compound & symmetry & system & functional & result & lab value \\
\hline
CuIr$_{2}$Mo & P4/mmm & - & PET-OMat-S (machine-learned potential) & elastic stiffness c44 144.7 GPa; ν$_{H}$ 0.290; longitudinal acoustic velocity (polycrystalline average) 4.980 km/s; v$_{t}$ (polycrystal) 2.710 km/s; Debye temperature derived from elastic moduli 371.8 K & - \\
In$_{2}$Mg$_{6}$N & P4/mmm & - & HSE & elastic stiffness c44 35.66 GPa; ν$_{H}$ 0.263; longitudinal acoustic velocity (polycrystalline average) 5.069 km/s; v$_{t}$ (polycrystal) 2.872 km/s; Debye temperature derived from elastic moduli 354.6 K & - \\
ordered GaP$_{0.25}$As$_{0.5}$Sb$_{0.25}$ & I$\bar{4}$ & - & SevenNet-0 (machine-learned potential) & elastic stiffness c44 27.71 GPa; ν$_{H}$ 0.317; empirical Vickers hardness estimate 3.506 GPa; longitudinal acoustic velocity (polycrystalline average) 4.163 km/s; v$_{t}$ (polycrystal) 2.157 km/s; Debye temperature derived from elastic moduli 248.6 K & - \\
ScCdAsS & R3m & - & PET-MAD-S 1.6 (machine-learned potential) & elastic stiffness c44 12.51 GPa; ν$_{H}$ 0.396; longitudinal acoustic velocity (polycrystalline average) 4.253 km/s; v$_{t}$ (polycrystal) 1.767 km/s; Debye temperature derived from elastic moduli 198.7 K & - \\
Ta$_{3}$C$_{2}$ & R$\bar{3}$c & - & PET-OMAD-S (machine-learned potential) & elastic stiffness c44 170.2 GPa; ν$_{H}$ 0.257; longitudinal acoustic velocity (polycrystalline average) 5.673 km/s; v$_{t}$ (polycrystal) 3.243 km/s; Debye temperature derived from elastic moduli 461.2 K & - \\
ReWTa$_{2}$P$_{4}$ & P$\bar{6}$m2 & - & SevenNet-l3i5 (machine-learned potential) & elastic stiffness c44 132.0 GPa; ν$_{H}$ 0.329; longitudinal acoustic velocity (polycrystalline average) 5.549 km/s; v$_{t}$ (polycrystal) 2.803 km/s; Debye temperature derived from elastic moduli 377.0 K & - \\
Rh2AgIn3 & P4/mmm & - & SevenNet-l3i5 (machine-learned potential) & elastic stiffness c44 3.18 GPa; ν$_{H}$ 0.461; longitudinal acoustic velocity (polycrystalline average) 3.425 km/s; v$_{t}$ (polycrystal) 0.924 km/s; Debye temperature derived from elastic moduli 118.7 K & - \\
ordered Ge$_{0.4}$Sn$_{0.6}$ & R3m & - & DFT-LDA & elastic stiffness c44 30.08 GPa; ν$_{H}$ 0.250; empirical Vickers hardness estimate 4.769 GPa; longitudinal acoustic velocity (polycrystalline average) 4.021 km/s; v$_{t}$ (polycrystal) 2.322 km/s; Debye temperature derived from elastic moduli 251.5 K & - \\
CuAgNa$_{2}$Se$_{2}$ & P$\bar{6}$m2 & - & GGA-PBEsol & elastic stiffness c44 12.01 GPa; ν$_{H}$ 0.313; longitudinal acoustic velocity (polycrystalline average) 3.523 km/s; v$_{t}$ (polycrystal) 1.837 km/s; Debye temperature derived from elastic moduli 221.4 K & - \\
Zn$_{2}$Ga$_{2}$YLa & P$\bar{3}$m1 & - & PET-OMat-S (machine-learned potential) & elastic stiffness c44 46.92 GPa; ν$_{H}$ 0.215; longitudinal acoustic velocity (polycrystalline average) 4.529 km/s; v$_{t}$ (polycrystal) 2.728 km/s; Debye temperature derived from elastic moduli 321.0 K & - \\
GaIn4P2As3 & I-4m2 & - & PET-MAD-S 1.6 (machine-learned potential) & elastic stiffness c44 41.43 GPa; ν$_{H}$ 0.283; empirical Vickers hardness estimate 4.694 GPa; longitudinal acoustic velocity (polycrystalline average) 4.447 km/s; v$_{t}$ (polycrystal) 2.447 km/s; Debye temperature derived from elastic moduli 273.8 K & - \\
KCsS & R$\bar{3}$m & - & PET-OMAD-S (machine-learned potential) & elastic stiffness c44 9.57 GPa; ν$_{H}$ 0.313; longitudinal acoustic velocity (polycrystalline average) 3.005 km/s; v$_{t}$ (polycrystal) 1.569 km/s; Debye temperature derived from elastic moduli 155.6 K & - \\
Ga$_{2}$MgS$_{4}$ & P$\bar{4}$2m & - & PET-OMat-S (machine-learned potential) & elastic stiffness c44 18.54 GPa; ν$_{H}$ 0.313; longitudinal acoustic velocity (polycrystalline average) 4.789 km/s; v$_{t}$ (polycrystal) 2.500 km/s; Debye temperature derived from elastic moduli 294.9 K & - \\
LaSrAsS & R3m & - & MACE-MPA-0 (machine-learned potential) & elastic stiffness c44 40.93 GPa; ν$_{H}$ 0.239; longitudinal acoustic velocity (polycrystalline average) 4.547 km/s; v$_{t}$ (polycrystal) 2.664 km/s; Debye temperature derived from elastic moduli 286.2 K & - \\
Al$_{3}$BN$_{2}$P$_{2}$ & P$\bar{4}$m2 & - & PET-OMAD-S+D3(BJ) (machine-learned potential) & elastic stiffness c44 105.1 GPa; ν$_{H}$ 0.294; empirical Vickers hardness estimate 10.89 GPa; longitudinal acoustic velocity (polycrystalline average) 9.071 km/s; v$_{t}$ (polycrystal) 4.896 km/s; Debye temperature derived from elastic moduli 700.4 K & - \\
Mg$_{2}$CaSb$_{2}$ & P$\bar{3}$m1 & at 4 GPa & PET-OMAD-S (machine-learned potential) & elastic stiffness c44 37.12 GPa; ν$_{H}$ 0.271; longitudinal acoustic velocity (polycrystalline average) 4.774 km/s; v$_{t}$ (polycrystal) 2.674 km/s; Debye temperature derived from elastic moduli 301.2 K & Mg2CaSb2 (P-3m1) at ambient pressure: longitudinal speed of sound = 4.33 km/s (polycrystal), transverse speed of sound = 2.716 km/s (polycrystal) \\
KLi2Cu3P2 & R-3m & - & PET-OMAD-S (machine-learned potential) & elastic stiffness c44 36.33 GPa; ν$_{H}$ 0.270; longitudinal acoustic velocity (polycrystalline average) 4.413 km/s; v$_{t}$ (polycrystal) 2.478 km/s; Debye temperature derived from elastic moduli 319.7 K & - \\
Sn$_{2}$CaSb & P4/mmm & - & PET-OMat-S (machine-learned potential) & elastic stiffness c44 10.05 GPa; ν$_{H}$ 0.385; longitudinal acoustic velocity (polycrystalline average) 3.107 km/s; v$_{t}$ (polycrystal) 1.345 km/s; Debye temperature derived from elastic moduli 149.5 K & - \\
Ba2SSe & R-3m & - & PET-OMAD-S (machine-learned potential) & elastic stiffness c44 31.32 GPa; ν$_{H}$ 0.271; longitudinal acoustic velocity (polycrystalline average) 3.834 km/s; v$_{t}$ (polycrystal) 2.149 km/s; Debye temperature derived from elastic moduli 220.7 K & - \\
Mo$_{3}$Ti$_{3}$C$_{4}$N$_{2}$ & P4mm & - & PET-OMAD-S (machine-learned potential) & elastic stiffness c44 108.2 GPa; ν$_{H}$ 0.285; longitudinal acoustic velocity (polycrystalline average) 8.122 km/s; v$_{t}$ (polycrystal) 4.453 km/s; Debye temperature derived from elastic moduli 688.7 K & - \\
MgHgPb2P4 & I-4 & - & PET-OMAD-S (machine-learned potential) & elastic stiffness c44 29.22 GPa; ν$_{H}$ 0.328; longitudinal acoustic velocity (polycrystalline average) 3.684 km/s; v$_{t}$ (polycrystal) 1.863 km/s; Debye temperature derived from elastic moduli 209.1 K & - \\
CuRh$_{2}$Nb & P4/mmm & - & SevenNet-0 (machine-learned potential) & elastic stiffness c44 58.06 GPa; ν$_{H}$ 0.398; longitudinal acoustic velocity (polycrystalline average) 5.312 km/s; v$_{t}$ (polycrystal) 2.189 km/s; Debye temperature derived from elastic moduli 301.3 K & - \\
TiCu3 & Fm-3m & - & GGA-PBEsol & elastic stiffness c44 102.6 GPa; ν$_{H}$ 0.372 & - \\
NbAlO$_{4}$ & I4$_{1}$md & - & MACE-MPA-0 (machine-learned potential) & elastic stiffness c44 104.0 GPa; ν$_{H}$ 0.285; longitudinal acoustic velocity (polycrystalline average) 8.272 km/s; v$_{t}$ (polycrystal) 4.537 km/s; Debye temperature derived from elastic moduli 683.0 K & - \\
SnCu$_{2}$Zr & Fm$\bar{3}$m & - & GGA-PBEsol & elastic stiffness c44 45.98 GPa; ν$_{H}$ 0.385; longitudinal acoustic velocity (polycrystalline average) 4.468 km/s; v$_{t}$ (polycrystal) 1.930 km/s; Debye temperature derived from elastic moduli 256.8 K & - \\
ordered In$_{0.125}$Ga$_{0.625}$Al$_{0.25}$Sb & R3m & - & PET-OMAD-S (machine-learned potential) & elastic stiffness c44 22.17 GPa; ν$_{H}$ 0.272; empirical Vickers hardness estimate 3.785 GPa; longitudinal acoustic velocity (polycrystalline average) 3.902 km/s; v$_{t}$ (polycrystal) 2.183 km/s; Debye temperature derived from elastic moduli 234.3 K & - \\
RhSrO$_{6}$I & P312 & - & MACE-MPA-0+D3(BJ) (machine-learned potential) & elastic stiffness c44 32.73 GPa; ν$_{H}$ 0.305; longitudinal acoustic velocity (polycrystalline average) 5.020 km/s; v$_{t}$ (polycrystal) 2.659 km/s; Debye temperature derived from elastic moduli 363.6 K & - \\
Al$_{3}$AgY$_{3}$Si$_{2}$ & P$\bar{6}$2m & - & GGA-PBEsol & elastic stiffness c44 82.11 GPa; ν$_{H}$ 0.244; longitudinal acoustic velocity (polycrystalline average) 5.887 km/s; v$_{t}$ (polycrystal) 3.427 km/s; Debye temperature derived from elastic moduli 421.2 K & - \\
AgIr$_{3}$Sr$_{2}$ & R$\bar{3}$m & - & PET-OMat-S (machine-learned potential) & elastic stiffness c44 40.43 GPa; ν$_{H}$ 0.316; longitudinal acoustic velocity (polycrystalline average) 3.869 km/s; v$_{t}$ (polycrystal) 2.008 km/s; Debye temperature derived from elastic moduli 246.2 K & - \\
Al3P2As & I-4m2 & - & GFN1-xTB (tight binding) & elastic stiffness c44 45.47 GPa; ν$_{H}$ 0.284; empirical Vickers hardness estimate 5.256 GPa; longitudinal acoustic velocity (polycrystalline average) 6.414 km/s; v$_{t}$ (polycrystal) 3.521 km/s; Debye temperature derived from elastic moduli 420.4 K & - \\
ordered Mg$_{0.5}$Cd$_{0.5}$SnAs$_{2}$ & I$\bar{4}$ & - & SevenNet-l3i5 (machine-learned potential) & elastic stiffness c44 20.06 GPa; ν$_{H}$ 0.343; longitudinal acoustic velocity (polycrystalline average) 3.802 km/s; v$_{t}$ (polycrystal) 1.860 km/s; Debye temperature derived from elastic moduli 202.3 K & - \\
BaTiAs2O8 & P-3m1 & - & PET-OMAD-S (machine-learned potential) & elastic stiffness c44 34.70 GPa; ν$_{H}$ 0.315; longitudinal acoustic velocity (polycrystalline average) 4.991 km/s; v$_{t}$ (polycrystal) 2.592 km/s; Debye temperature derived from elastic moduli 346.8 K & - \\